Computed values

Within PBEsol, Zr4Pd4LiAg3 in Imm2, orthorhombic is found to have a N(E) within ~0.4 eV of E_F of 0.521 states/eV per atom and a highest Γ-point phonon frequency of the simulation cell of 455.8 1/cm.
MnIn in P6/mmm, hexagonal (-2% uniaxial strain along [11-20]) was studied in r2SCAN, where its a equals 5.601 Å, its c-axis lattice parameter equals 4.711 Å, its crystallographic density D_x equals 6.692 g/cc, its average nearest-neighbor distance equals 2.781 Å, its shortest In–neighbor distance in the first coordination shell equals 2.747 Å and its maximum first-shell bond length around indium equals 3.218 Å.
Within HSE06, Ca8N2P2TeSe in Amm2 is found to have an a of 6.593 Å, a b of 6.582 Å, a c-axis lattice parameter of 15.15 Å, a crystallographic density D_x of 3.118 g/cc and an average nearest-neighbor distance of 2.552 Å.
hexagonal calcium hydride (started as Cmcm) was studied in PET-OMAD-S (machine-learned potential), where its cell volume per atom equals 10.7 Å³ per atom. Measurements on CaH2 (Pnma) find a volume of 11.98 Å³/atom (diffraction).
Zn3Pt6CoNi2 in C2/m, monoclinic (on the lattice of Mg3Pt6CoNi2) was studied in MACE-MPA-0 (machine-learned potential) (remark: without LO-TO splitting), where its highest phonon wavenumber at q = 0 (without LO–TO splitting) equals 193 1/cm.
CaIn2Te4 in Cccm, orthorhombic was studied in r2SCAN, where its hole effective mass (harmonic mean over directions) equals 0.458 mₑ.
Au3NbTe4 in P-43m, cubic (-1% biaxial strain in the (110) plane) was studied in LDA, where its calculated band gap equals 0.96 eV.
Within HSE06, Cu3Ni in Pmm2, orthorhombic is found to have a calculated band gap of 0.00 eV. When Cu0.75Ni0.25 (alloy, Fm-3m) is measured, the band gap is 0 eV (metallic, no gap).